PET-OMat-S+D3(BJ) (machine-learned potential) gives PtCdF6 in R-3 a cell volume per atom of 14.1 A^3/atom. Experimentally, it has a volume of 13.82 Å³/atom (diffraction).